Relaxed structures from a DFT study of Fe on Si's site in SiC (F-43m)

They can include metastable forms and reference structures, such as a clean host or a free molecule. Learned potentials proposed many of the starting structures, and made any amorphous part.

A periodic cell (C36FeSi35, charge -2, net moment 4 μB), relaxed in HSE06 with forces of up to 0.11 eV/Å left:
72
Lattice="0 -4.3567 8.7134 8.7134 0 4.3567 -4.3567 8.7134 0" pbc="T T T"
Fe -4.352 8.702 0.001
C -1.086 3.269 1.089
C 1.179 1.177 1.188
Si 2.179 0.023 2.179
Si 0.028 2.182 2.174
Si -2.176 4.36 2.171
Si 2.185 4.364 2.187
Si 0.001 6.542 2.179
C 1.093 -1.091 3.268
C -1.083 1.099 3.258
C 3.292 1.087 3.291
C 1.094 3.293 3.286
C -1.089 5.448 3.266
C 3.264 5.454 3.272
C 1.09 7.625 3.272
Si 0.001 0.01 4.338
Si 6.547 2.175 4.332
Si 4.372 0.002 4.368
Si -2.17 2.174 4.352
Si 2.186 2.186 4.354
Si 0.005 4.36 4.361
Si 4.353 4.373 4.356
Si -2.184 6.534 4.357
Si 2.184 6.544 4.384
C 3.269 -1.092 5.449
C 1.095 1.09 5.44
C -1.074 3.268 5.425
C -3.268 5.443 5.443
C 5.444 5.448 5.449
C 5.457 1.089 5.451
C 3.271 3.271 5.453
C 1.071 5.435 5.453
C 3.18 7.535 5.545
Si -0.024 -2.18 6.532
Si 4.35 -2.185 6.545
Si 2.177 -0.004 6.536
Si 6.543 -0.021 6.537
Si -0.003 2.174 6.529
Si 4.368 2.177 6.532
Si -2.186 4.332 6.534
Si 2.175 4.359 6.541
Si 4.334 6.536 6.539
C -3.182 3.175 7.527
C 1.094 -1.096 7.62
C 5.425 -1.09 7.635
C -1.07 1.07 7.624
C 3.267 1.091 7.62
C 1.083 3.262 7.623
C 5.45 3.268 7.625
C -1.104 5.44 7.622
C 3.267 5.422 7.648
Si 2.169 -2.186 8.738
Si 6.528 -2.178 8.714
Si 0.007 -0.013 8.71
Si 4.359 -0.001 8.714
Si -2.185 2.183 8.691
Si 2.179 2.179 8.716
Si 4.354 4.347 8.727
Si -0.018 4.357 8.707
C 5.418 -3.272 9.783
C 3.276 -1.066 9.803
C 7.629 -1.069 9.774
C 1.09 1.088 9.802
C 5.447 1.076 9.779
C -1.092 3.265 9.803
C 3.264 3.257 9.806
Si 4.355 -2.169 10.893
Si 6.537 0.001 10.883
Si 4.378 2.176 10.893
Si 2.178 4.379 10.893
C 7.535 -3.179 11.881
C 5.432 -1.066 11.983

A periodic cell (C36FeSi35, charge -4, net moment 2 μB), relaxed in HSE06 with forces of up to 0.13 eV/Å left:
72
Lattice="0 -4.3567 8.7134 8.7134 0 4.3567 -4.3567 8.7134 0" pbc="T T T"
C -1.085 3.267 1.091
C 1.176 1.171 1.185
Si 2.173 0.019 2.175
Si 0.02 2.166 2.167
Si -2.177 4.357 2.166
Si 2.186 4.357 2.186
Si -0.001 6.542 2.177
C 1.099 -1.091 3.274
C -1.086 1.097 3.268
C 3.292 1.086 3.291
C 1.091 3.287 3.28
C -1.09 5.445 3.264
C 3.26 5.453 3.269
C 1.084 7.624 3.268
Si 0.002 0.007 4.343
Si 2.179 2.184 4.349
Si 6.551 2.172 4.34
Si 4.372 0 4.371
Si -2.174 2.177 4.359
Si -0.001 4.354 4.359
Si 4.351 4.372 4.356
Si -2.183 6.533 4.361
Si 2.185 6.55 4.378
C 1.094 1.088 5.443
C -1.079 3.269 5.431
C 3.266 3.27 5.448
C -3.272 5.443 5.44
C 1.071 5.432 5.442
C 3.269 -1.095 5.451
C 5.454 1.09 5.454
C 5.443 5.449 5.451
C 3.184 7.537 5.539
Si -0.016 -2.186 6.543
Si 2.176 -0.003 6.539
Si 6.556 -0.014 6.529
Si -0.005 2.178 6.531
Si 4.362 2.18 6.53
Si -2.195 4.344 6.542
Si 2.173 4.359 6.536
Si 0.006 6.532 6.541
Si 4.34 6.55 6.535
C -3.18 3.178 7.528
C 1.101 -1.096 7.622
C 5.428 -1.081 7.633
C -1.07 1.069 7.627
C 3.267 1.092 7.624
C 1.083 3.262 7.625
C 5.449 3.265 7.622
C -1.095 5.445 7.617
C 3.269 5.423 7.639
Si 2.167 -2.195 8.736
Si 6.533 -2.173 8.708
Si 0.011 -0.013 8.712
Si 4.361 0.001 8.719
Si -2.187 2.186 8.695
Si 2.179 2.183 8.717
Si 4.355 4.348 8.721
Fe -4.353 4.356 8.706
Si -0.017 4.359 8.706
C 5.425 -3.27 9.78
C 3.279 -1.071 9.802
C 7.628 -1.073 9.781
C 1.093 1.086 9.805
C 5.445 1.079 9.788
C -1.089 3.264 9.803
C 3.264 3.261 9.804
Si 4.356 -2.173 10.891
Si 6.535 -0.001 10.89
Si 4.372 2.187 10.9
Si 2.18 4.375 10.896
C 7.533 -3.18 11.881
C 5.43 -1.072 11.985

A periodic cell (C36FeSi35, charge -3, net moment 3 μB), relaxed in HSE06 with forces of up to 0.12 eV/Å left:
72
Lattice="0 -4.3567 8.7134 8.7134 0 4.3567 -4.3567 8.7134 0" pbc="T T T"
C -1.086 3.267 1.088
C 1.184 1.172 1.187
Si 2.182 0.022 2.176
Si 0.03 2.179 2.171
Si -2.176 4.358 2.17
Si 2.187 4.363 2.186
Si 0 6.541 2.179
C 1.094 -1.09 3.268
C -1.081 1.097 3.258
C 3.291 1.087 3.292
C 1.094 3.291 3.282
C -1.089 5.446 3.267
C 3.263 5.456 3.273
C 1.085 7.623 3.272
Si 0.002 0.008 4.341
Si 6.545 2.173 4.332
Si 4.371 0.004 4.368
Si -2.167 2.175 4.351
Si 2.187 2.186 4.354
Si 0.004 4.357 4.359
Si 4.352 4.373 4.355
Si -2.184 6.534 4.358
Si 2.183 6.548 4.384
Fe 4.358 8.705 4.356
C 3.269 -1.093 5.447
C 1.096 1.09 5.441
C -1.074 3.267 5.426
C -3.269 5.442 5.444
C 5.444 5.448 5.448
C 5.454 1.09 5.452
C 3.268 3.274 5.453
C 1.071 5.434 5.45
C 3.177 7.537 5.544
Si -0.024 -2.183 6.537
Si 4.353 -2.183 6.544
Si 2.177 -0.005 6.536
Si 6.542 -0.018 6.534
Si -0.002 2.174 6.531
Si 4.364 2.178 6.532
Si -2.184 4.334 6.536
Si 2.173 4.36 6.542
Si 4.335 6.539 6.536
C -3.179 3.178 7.527
C 1.096 -1.098 7.621
C 5.426 -1.086 7.635
C -1.07 1.069 7.625
C 3.267 1.091 7.621
C 1.083 3.262 7.625
C 5.449 3.267 7.625
C -1.099 5.441 7.619
C 3.268 5.426 7.646
Si 2.172 -2.19 8.738
Si 6.525 -2.177 8.714
Si 0.009 -0.012 8.71
Si 4.359 0.001 8.716
Si -2.185 2.186 8.69
Si 2.179 2.179 8.717
Si 4.353 4.349 8.725
Si -0.019 4.358 8.707
C 5.419 -3.272 9.782
C 3.277 -1.067 9.802
C 7.629 -1.072 9.777
C 1.09 1.087 9.804
C 5.448 1.08 9.78
C -1.089 3.262 9.802
C 3.263 3.26 9.806
Si 4.355 -2.171 10.892
Si 6.537 0.001 10.884
Si 4.377 2.18 10.896
Si 2.173 4.377 10.896
C 7.529 -3.183 11.881
C 5.433 -1.066 11.983

A periodic cell (C36FeSi35, net moment 2 μB), relaxed in HSE06 with forces of up to 0.12 eV/Å left:
72
Lattice="0 -4.3567 8.7134 8.7134 0 4.3567 -4.3567 8.7134 0" pbc="T T T"
C 1.117 1.134 1.106
C -1.089 3.278 1.088
Si 2.175 -0.013 2.177
Si -0.015 2.191 2.181
Si -2.175 4.357 2.182
Si 2.177 4.353 2.178
Si 0.01 6.536 2.182
C 1.091 -1.093 3.271
C -1.094 1.095 3.262
C 3.267 1.088 3.265
C 1.089 3.27 3.27
C -1.083 5.447 3.267
C 3.264 5.433 3.272
C 1.103 7.625 3.273
Si 0.002 0.011 4.344
Si 4.366 0.001 4.355
Fe 8.647 0.001 4.369
Si 2.179 2.179 4.355
Si 6.544 2.189 4.353
Si -0.003 4.355 4.359
Si 4.358 4.353 4.361
Si -2.169 6.539 4.355
Si 2.183 6.521 4.367
C 3.275 -1.086 5.444
C 1.088 1.095 5.441
C 5.458 1.087 5.441
C -1.096 3.266 5.446
C 3.27 3.263 5.447
C 1.085 5.434 5.449
C -3.262 5.453 5.439
C 5.446 5.435 5.457
C 3.254 7.54 5.514
Si 0.01 -2.145 6.505
Si 2.184 0.01 6.527
Si 6.543 -0.009 6.536
Si -0.005 2.18 6.534
Si 4.365 2.178 6.533
Si -2.184 4.372 6.534
Si 2.181 4.351 6.541
Si 0.004 6.536 6.533
Si 4.357 6.506 6.563
C 1.094 -1.072 7.612
C 5.439 -1.093 7.628
C -1.094 1.091 7.625
C 3.272 1.092 7.62
C -3.252 3.242 7.605
C 1.084 3.264 7.625
C 5.449 3.265 7.627
C -1.088 5.447 7.62
C 3.268 5.42 7.65
Si 2.179 -2.167 8.693
Si 6.537 -2.179 8.714
Si 0.003 0.006 8.711
Si 4.354 -0.001 8.71
Si -2.184 2.174 8.735
Si 2.179 2.178 8.71
Si 6.531 2.179 8.716
Si 4.361 4.347 8.725
Si -0.002 4.357 8.713
C 5.443 -3.269 9.803
C 3.267 -1.086 9.801
C 7.624 -1.065 9.779
C 1.092 1.089 9.802
C 5.441 1.089 9.803
C -1.087 3.265 9.806
C 3.266 3.259 9.806
Si 4.355 -2.179 10.889
Si 6.534 0.003 10.888
Si 4.337 2.166 10.891
Si 2.189 4.359 10.89
C 7.627 -3.19 11.914
C 5.443 -1.087 11.977

A periodic cell (C36FeSi35, net moment 4 μB), relaxed in HSE06 with forces of up to 0.16 eV/Å left:
72
Lattice="0 -4.3567 8.7134 8.7134 0 4.3567 -4.3567 8.7134 0" pbc="T T T"
C 1.133 1.164 1.134
C -1.098 3.281 1.088
Si 2.183 -0.03 2.182
Si -0.028 2.197 2.186
Si -2.183 4.365 2.181
Si 2.18 4.359 2.179
Si 0.005 6.532 2.18
C 1.087 -1.096 3.269
C -1.097 1.091 3.263
C 3.263 1.089 3.263
C 1.09 3.272 3.266
C -1.088 5.448 3.268
C 3.264 5.447 3.271
C 1.093 7.626 3.272
Si -0.001 0.007 4.347
Si 4.359 -0.001 4.358
Si 2.176 2.18 4.355
Si 6.521 2.199 4.36
Si -0.001 4.354 4.355
Si 4.349 4.363 4.36
Si -2.177 6.532 4.361
Si 2.177 6.53 4.365
C 3.269 -1.088 5.445
C 1.091 1.09 5.439
C 5.441 1.093 5.444
C -1.079 3.264 5.432
C 3.264 3.267 5.445
C -3.264 5.444 5.448
C 1.086 5.438 5.445
C 5.443 5.445 5.447
C 3.219 7.576 5.515
Si 0.006 -2.161 6.522
Si 2.184 0.01 6.53
Si 6.523 -0.007 6.54
Si 0 2.175 6.532
Si 4.356 2.182 6.536
Si -2.171 4.344 6.528
Si 2.176 4.353 6.539
Si 0.004 6.535 6.534
Si 4.347 6.521 6.543
C 1.098 -1.082 7.615
C 5.432 -1.09 7.633
C -1.074 1.071 7.622
C 3.268 1.093 7.625
C -3.198 3.212 7.576
C 1.087 3.263 7.626
C 5.445 3.269 7.626
C -1.084 5.441 7.621
C 3.267 5.429 7.638
Si 2.194 -2.162 8.685
Si 6.537 -2.178 8.712
Si 0.008 -0.002 8.711
Si 4.356 0.001 8.713
Si -2.17 2.16 8.704
Si 2.181 2.18 8.717
Si 6.533 2.178 8.715
Si 0.002 4.354 8.714
Si 4.357 4.352 8.723
C 5.446 -3.267 9.806
C 3.27 -1.084 9.804
C 7.628 -1.078 9.786
C 1.092 1.087 9.803
C 5.444 1.081 9.799
C -1.086 3.259 9.798
C 3.272 3.263 9.813
Si 4.357 -2.175 10.892
Si 6.538 -0.003 10.889
Si 4.368 2.171 10.896
Si 2.186 4.354 10.898
C 7.589 -3.179 11.948
C 5.43 -1.076 11.981
Fe 4.355 4.346 13.065

A periodic cell (C36FeSi35, charge +1, net moment 3 μB), relaxed in HSE06:
72
Lattice="0 -4.3567 8.7134 8.7134 0 4.3567 -4.3567 8.7134 0" pbc="T T T"
C 1.125 1.119 1.115
C -1.092 3.269 1.091
Si 2.198 -0.034 2.193
Si -0.033 2.179 2.194
Si -2.183 4.359 2.183
Si 0.002 6.526 2.175
C 1.089 -1.091 3.272
C -1.102 1.087 3.279
C 3.266 1.09 3.264
C 1.095 3.261 3.26
C -1.087 5.443 3.263
C 3.269 5.449 3.269
C 1.083 7.619 3.267
Si 0.005 4.354 4.345
Si 2.17 6.534 4.347
Si 0.003 0.003 4.362
Si 4.352 -0.004 4.359
Si 2.177 2.177 4.358
Si 6.514 2.185 4.391
Si 4.354 4.36 4.362
Si -2.169 6.534 4.354
Fe 4.358 8.699 4.358
C 3.269 -1.092 5.446
C 1.09 1.089 5.445
C -1.075 3.267 5.429
C 3.266 3.269 5.444
C -3.259 5.445 5.436
C 1.097 5.446 5.439
C 5.444 5.453 5.446
C 5.429 1.089 5.454
C 3.214 7.633 5.493
Si 0.035 -2.171 6.519
Si 4.368 -2.174 6.53
Si 2.183 0.005 6.53
Si 0.002 2.181 6.531
Si 4.346 2.183 6.541
Si -2.148 4.367 6.507
Si 2.18 4.359 6.532
Si 4.365 6.537 6.543
Si 6.504 0.011 6.562
C 1.095 -1.088 7.622
C 5.431 -1.088 7.642
C -1.088 1.089 7.624
C 3.264 1.088 7.627
C -3.213 3.276 7.577
C 1.091 3.267 7.62
C 5.443 3.267 7.625
C -1.072 5.444 7.613
C 3.266 5.45 7.623
Si 2.201 -2.175 8.679
Si 6.536 -2.175 8.714
Si 0.002 0 8.714
Si 4.347 0.001 8.719
Si -2.168 2.176 8.722
Si 2.175 2.176 8.707
Si 6.529 2.182 8.722
Si 0.009 4.353 8.709
Si 4.358 4.357 8.71
C 5.451 -3.266 9.807
C 3.265 -1.094 9.809
C 7.622 -1.09 9.808
C 1.092 1.085 9.801
C 5.44 1.09 9.814
C -1.08 3.263 9.799
C 3.267 3.265 9.797
Si 4.359 -2.18 10.894
Si 2.178 -0.002 10.89
Si 6.535 0.001 10.899
Si 4.345 2.178 10.887
Si 2.164 4.324 10.879
C 7.592 -3.238 11.954
C 5.445 -1.091 11.984

A periodic cell (C36FeSi35, charge +2, net moment 2 μB), relaxed in DD-RSH-CAM:
72
Lattice="0 -4.3567 8.7134 8.7134 0 4.3567 -4.3567 8.7134 0" pbc="T T T"
C -1.093 3.271 1.095
C 1.156 1.153 1.156
Si 2.206 -0.028 2.202
Si -0.029 2.196 2.203
Si -2.18 4.355 2.193
Si 0.001 6.523 2.175
C 1.095 -1.088 3.276
C -1.098 1.095 3.279
C 3.274 1.094 3.271
C 1.094 3.271 3.275
C -1.087 5.445 3.268
C 3.267 5.434 3.263
C 1.086 7.62 3.26
Si 2.158 6.511 4.317
Si 0.006 0.007 4.36
Si 4.359 -0.004 4.357
Si 2.179 2.177 4.361
Si 6.512 2.199 4.389
Si -0.003 4.36 4.354
Si 4.353 4.352 4.364
Si -2.163 6.538 4.359
C 3.274 -1.086 5.445
C 1.089 1.091 5.444
C 5.436 1.092 5.449
C -1.085 3.263 5.44
C 3.267 3.268 5.445
C 1.099 5.449 5.445
C -3.264 5.452 5.441
C 5.447 5.438 5.451
C 3.211 7.566 5.507
Si 0.03 -2.153 6.514
Si 4.364 -2.171 6.525
Si 2.184 0.008 6.528
Si 0.003 2.179 6.534
Si 4.347 2.185 6.541
Si -2.156 4.388 6.512
Si 2.181 4.353 6.532
Si 6.511 0.032 6.558
Si 4.394 6.514 6.562
C 1.093 -1.082 7.621
C 5.441 -1.093 7.629
C -1.089 1.086 7.62
C 3.266 1.089 7.623
C -3.207 3.208 7.565
C 1.088 3.268 7.619
C 5.44 3.268 7.629
C 3.263 5.446 7.625
C -1.078 5.451 7.619
Fe 0.002 -4.348 8.714
Si 2.201 -2.159 8.684
Si 6.539 -2.177 8.714
Si 0.001 -0.002 8.717
Si 4.35 0.004 8.708
Si -2.156 2.153 8.748
Si 2.17 2.172 8.703
Si 6.525 2.187 8.72
Si 0.004 4.351 8.706
Si 4.36 4.357 8.714
C 5.443 -3.264 9.795
C 3.276 -1.085 9.807
C 7.618 -1.081 9.8
C 1.089 1.083 9.799
C 5.444 1.09 9.809
C -1.083 3.264 9.802
C 3.262 3.264 9.791
Si 4.359 -2.182 10.891
Si 2.171 -0.008 10.884
Si 6.532 0 10.898
Si 4.318 2.155 10.868
Si 2.157 4.327 10.866
C 7.563 -3.211 11.919
C 5.441 -1.088 11.979

A periodic cell (C36FeSi35, charge +1, net moment 1 μB), relaxed in DD-RSH-CAM:
72
Lattice="0 -4.3567 8.7134 8.7134 0 4.3567 -4.3567 8.7134 0" pbc="T T T"
Fe -0.001 0.003 0.003
C -1.095 3.268 1.096
C 1.162 1.174 1.167
Si 2.191 -0.019 2.196
Si -0.02 2.197 2.202
Si 2.17 4.349 2.175
Si -2.18 4.354 2.19
Si -0.002 6.527 2.178
C 1.089 -1.091 3.277
C -1.097 1.091 3.27
C 3.268 1.089 3.273
C 1.09 3.274 3.281
C -1.089 5.444 3.272
C 3.258 5.435 3.266
C 1.083 7.619 3.268
Si 2.155 6.51 4.337
Si -0.001 0.007 4.359
Si 4.353 -0.003 4.361
Si 2.179 2.18 4.363
Si 6.511 2.197 4.38
Si -0.006 4.355 4.361
Si 4.35 4.36 4.363
Si -2.172 6.535 4.361
C 1.088 1.09 5.444
C 5.438 1.086 5.45
C -1.09 3.261 5.443
C 3.269 3.267 5.45
C -3.266 5.445 5.446
C 3.268 -1.09 5.45
C 1.085 5.439 5.452
C 5.447 5.438 5.455
C 3.198 7.539 5.517
Si 0.017 -2.157 6.516
Si 2.181 0.008 6.533
Si 6.519 0.014 6.549
Si 0.001 2.177 6.536
Si 4.353 2.181 6.542
Si -2.169 4.37 6.526
Si 2.182 4.354 6.537
Si 0 6.535 6.533
Si 4.377 6.513 6.562
C 1.095 -1.088 7.62
C 5.436 -1.095 7.627
C -1.081 1.078 7.623
C 3.266 1.089 7.626
C -3.203 3.181 7.558
C 1.089 3.265 7.623
C 5.444 3.264 7.631
C -1.087 5.443 7.624
C 3.264 5.436 7.639
Si 2.198 -2.162 8.697
Si 6.531 -2.179 8.716
Si 0.003 -0.009 8.717
Si 4.353 0 8.711
Si -2.16 2.152 8.736
Si 2.172 2.173 8.711
Si 6.53 2.178 8.719
Si 0 4.35 8.711
Si 4.358 4.348 8.722
C 5.437 -3.269 9.801
C 3.276 -1.081 9.807
C 7.617 -1.081 9.795
C 1.085 1.084 9.802
C 5.446 1.081 9.802
C -1.09 3.264 9.804
C 3.263 3.259 9.804
Si 4.354 -2.18 10.895
Si 6.532 -0.002 10.899
Si 4.332 2.149 10.875
Si 2.161 4.336 10.88
C 7.549 -3.187 11.91
C 5.433 -1.083 11.983

A periodic cell (C36FeSi35), relaxed in DD-RSH-CAM:
72
Lattice="0 -4.3567 8.7134 8.7134 0 4.3567 -4.3567 8.7134 0" pbc="T T T"
C 1.095 1.096 1.094
C -1.09 3.268 1.091
Si 2.179 -0.006 2.177
Si -0.005 2.177 2.178
Si -2.178 4.357 2.181
Si 2.179 4.35 2.177
Si 0.002 6.532 2.178
C 1.091 -1.089 3.27
C -1.094 1.094 3.27
C 3.268 1.088 3.267
C 1.088 3.268 3.269
C -1.089 5.445 3.268
C 3.266 5.44 3.266
C 1.088 7.621 3.265
Si 2.182 6.536 4.348
Si -0.001 0.003 4.356
Si 4.358 0 4.356
Si -2.182 2.18 4.362
Si 2.177 2.178 4.356
Si 6.535 2.178 4.364
Si 0.001 4.357 4.357
Si 4.356 4.358 4.358
Si -2.176 6.536 4.357
C 3.27 -1.09 5.446
C 1.087 1.09 5.446
C 5.443 1.09 5.448
C -1.092 3.269 5.444
C 3.266 3.268 5.445
C -3.266 5.448 5.443
C 1.093 5.448 5.442
C 5.447 5.443 5.448
C 3.269 7.625 5.447
Si 0.007 -2.176 6.535
Si 4.362 -2.176 6.534
Si 2.179 0.002 6.533
Si 6.538 0.007 6.534
Si -0.003 2.181 6.535
Si 4.354 2.179 6.536
Si -2.181 4.364 6.537
Si 2.18 4.359 6.533
Si 4.365 6.538 6.535
C 1.091 -1.087 7.623
C 5.446 -1.089 7.624
C -1.089 1.089 7.627
C 3.267 1.087 7.623
C -3.267 3.267 7.624
C 1.089 3.267 7.622
C 5.445 3.266 7.624
C -1.086 5.448 7.62
C 3.269 5.445 7.624
Fe 0.002 -4.352 8.714
Si 2.18 -2.18 8.707
Si 6.538 -2.177 8.713
Si 0.001 -0.001 8.715
Si 4.357 -0.001 8.713
Si -2.18 2.181 8.721
Si 2.179 2.178 8.711
Si 0 4.357 8.711
Si 4.358 4.357 8.714
C 5.447 -3.27 9.8
C 3.271 -1.091 9.801
C 7.624 -1.086 9.802
C 1.092 1.087 9.802
C 5.442 1.088 9.806
C -1.086 3.265 9.803
C 3.266 3.265 9.799
Si 4.359 -2.18 10.892
Si 6.535 0.001 10.895
Si 4.349 2.178 10.894
Si 2.181 4.35 10.893
C 7.622 -3.263 11.978
C 5.444 -1.089 11.983

A periodic cell (C36FeSi35, charge -1, net moment 5 μB), relaxed in DD-RSH-CAM:
72
Lattice="0 -4.3567 8.7134 8.7134 0 4.3567 -4.3567 8.7134 0" pbc="T T T"
Fe -0.001 0.002 -0.001
C -1.087 3.267 1.089
C 1.166 1.162 1.165
Si 2.188 0.014 2.185
Si 0.019 2.187 2.183
Si -2.178 4.357 2.175
Si 2.183 4.362 2.184
Si -0.001 6.538 2.178
C 1.092 -1.089 3.266
C -1.084 1.094 3.26
C 3.288 1.088 3.285
C 1.095 3.284 3.28
C -1.089 5.444 3.266
C 3.261 5.454 3.272
C 1.089 7.623 3.269
Si 0.003 0.008 4.345
Si 6.529 2.189 4.342
Si 4.369 0.002 4.365
Si -2.173 2.175 4.353
Si 2.184 2.182 4.355
Si 0.002 4.354 4.358
Si 4.35 4.37 4.358
Si -2.18 6.534 4.355
Si 2.171 6.532 4.376
C 3.27 -1.092 5.446
C 1.095 1.089 5.443
C -1.078 3.263 5.429
C 3.267 3.27 5.45
C -3.268 5.444 5.445
C 1.072 5.432 5.449
C 5.446 5.447 5.448
C 5.454 1.09 5.452
C 3.195 7.549 5.522
Si -0.014 -2.17 6.526
Si 2.18 -0.002 6.535
Si 6.534 -0.014 6.543
Si 0 2.175 6.531
Si 4.361 2.18 6.534
Si -2.176 4.339 6.527
Si 2.176 4.358 6.539
Si -0.001 6.531 6.539
Si 4.343 6.528 6.545
C 1.098 -1.096 7.622
C 5.428 -1.09 7.634
C -1.07 1.071 7.624
C 3.266 1.092 7.624
C -3.194 3.192 7.55
C 1.085 3.264 7.624
C 5.447 3.267 7.626
C -1.098 5.443 7.618
C 3.266 5.428 7.643
Si 2.187 -2.176 8.729
Si 6.531 -2.176 8.713
Si 0.009 -0.011 8.711
Si 4.357 0.001 8.714
Si -2.173 2.17 8.698
Si 2.178 2.181 8.717
Si 4.354 4.349 8.724
Si -0.013 4.358 8.707
C 5.425 -3.267 9.786
C 3.277 -1.069 9.804
C 7.625 -1.071 9.782
C 1.089 1.087 9.803
C 5.448 1.08 9.784
C -1.092 3.264 9.8
C 3.266 3.262 9.811
Si 4.356 -2.171 10.892
Si 6.535 0.003 10.887
Si 4.372 2.169 10.889
Si 2.168 4.373 10.886
C 7.548 -3.19 11.904
C 5.43 -1.068 11.982

A periodic cell (C36FeSi35, charge -2, net moment 4 μB), relaxed in DD-RSH-CAM with forces of up to 0.18 eV/Å left:
72
Lattice="0 -4.3567 8.7134 8.7134 0 4.3567 -4.3567 8.7134 0" pbc="T T T"
C -1.085 3.269 1.091
C 1.191 1.186 1.197
Si 2.181 0.026 2.182
Si 0.034 2.185 2.175
Si -2.176 4.361 2.171
Si 2.185 4.362 2.186
Si 0.002 6.541 2.18
C 1.092 -1.09 3.269
C -1.081 1.103 3.256
C 3.295 1.087 3.293
C 1.094 3.296 3.287
C -1.088 5.448 3.268
C 3.264 5.453 3.271
C 1.09 7.626 3.272
Si 0 0.012 4.336
Si 6.543 2.181 4.33
Si 4.373 0.003 4.369
Si -2.168 2.175 4.353
Si 2.187 2.186 4.353
Si 0.007 4.361 4.362
Si 4.35 4.373 4.356
Si -2.185 6.535 4.359
Si 2.18 6.539 4.384
Fe 4.358 8.7 4.357
C 3.269 -1.092 5.449
C 1.096 1.09 5.44
C -1.072 3.269 5.423
C -3.269 5.443 5.445
C 5.442 5.448 5.448
C 5.459 1.088 5.451
C 3.27 3.27 5.454
C 1.068 5.435 5.455
C 3.164 7.521 5.557
Si -0.028 -2.178 6.531
Si 4.347 -2.186 6.548
Si 2.176 -0.005 6.536
Si 6.542 -0.022 6.542
Si -0.003 2.173 6.528
Si 4.37 2.178 6.532
Si -2.184 4.329 6.532
Si 2.174 4.358 6.541
Si 4.332 6.534 6.541
C -3.168 3.161 7.516
C 1.094 -1.097 7.62
C 5.423 -1.09 7.635
C -1.068 1.067 7.625
C 3.268 1.091 7.619
C 1.082 3.262 7.623
C 5.45 3.269 7.626
C -1.107 5.439 7.623
C 3.268 5.42 7.649
Si 2.171 -2.183 8.741
Si 6.526 -2.179 8.713
Si 0.008 -0.014 8.71
Si 4.361 0 8.714
Si -2.181 2.179 8.69
Si 2.179 2.178 8.715
Si 4.354 4.348 8.729
Si -0.02 4.356 8.706
C 5.415 -3.273 9.781
C 3.279 -1.062 9.799
C 7.63 -1.067 9.77
C 1.09 1.088 9.802
C 5.448 1.075 9.776
C -1.092 3.265 9.805
C 3.265 3.256 9.806
Si 4.354 -2.168 10.891
Si 6.538 0.001 10.881
Si 4.38 2.174 10.891
Si 2.175 4.381 10.889
C 7.52 -3.167 11.87
C 5.429 -1.063 11.983

A periodic cell (C36FeSi35, charge -4, net moment 2 μB), relaxed in DD-RSH-CAM:
72
Lattice="0 -4.3567 8.7134 8.7134 0 4.3567 -4.3567 8.7134 0" pbc="T T T"
Fe 0 0.005 0
C -1.086 3.27 1.091
C 1.178 1.17 1.175
Si 2.181 0.015 2.177
Si 0.019 2.176 2.172
Si -2.176 4.357 2.176
Si 2.184 4.358 2.183
Si 0.001 6.538 2.179
C 1.092 -1.089 3.269
C -1.084 1.097 3.265
C 3.287 1.087 3.283
C 1.093 3.283 3.279
C -1.087 5.444 3.269
C 3.26 5.45 3.269
C 1.087 7.623 3.27
Si 0.001 0.009 4.346
Si 6.54 2.183 4.343
Si 4.37 0.005 4.364
Si -2.173 2.176 4.361
Si 2.184 2.185 4.352
Si 0.005 4.355 4.36
Si 4.35 4.372 4.357
Si -2.182 6.538 4.357
Si 2.18 6.541 4.375
C 3.272 -1.09 5.445
C 1.095 1.09 5.441
C -1.076 3.269 5.43
C -3.267 5.444 5.44
C 1.074 5.434 5.446
C 5.448 1.093 5.452
C 3.267 3.271 5.451
C 5.446 5.443 5.451
C 3.186 7.542 5.533
Si -0.016 -2.18 6.534
Si 4.359 -2.179 6.539
Si 2.176 -0.003 6.535
Si 6.543 -0.008 6.534
Si -0.003 2.174 6.531
Si 4.36 2.183 6.536
Si -2.186 4.341 6.536
Si 2.177 4.361 6.54
Si 4.341 6.538 6.537
C -3.185 3.181 7.541
C 1.096 -1.095 7.62
C 5.431 -1.086 7.632
C -1.073 1.069 7.625
C 3.266 1.088 7.623
C 1.085 3.261 7.621
C 5.448 3.266 7.629
C -1.092 5.441 7.617
C 3.269 5.429 7.642
Si 2.177 -2.185 8.726
Si 6.53 -2.176 8.714
Si 0.009 -0.011 8.71
Si 4.358 -0.002 8.715
Si -2.18 2.175 8.698
Si 2.176 2.179 8.714
Si 4.353 4.35 8.726
Si -0.012 4.356 8.706
C 5.424 -3.273 9.786
C 3.277 -1.074 9.801
C 7.626 -1.075 9.782
C 1.091 1.084 9.804
C 5.44 1.078 9.785
C -1.087 3.261 9.801
C 3.262 3.258 9.805
Si 4.357 -2.17 10.892
Si 6.533 0.002 10.887
Si 4.371 2.179 10.895
Si 2.176 4.374 10.892
C 7.536 -3.181 11.894
C 5.429 -1.069 11.985
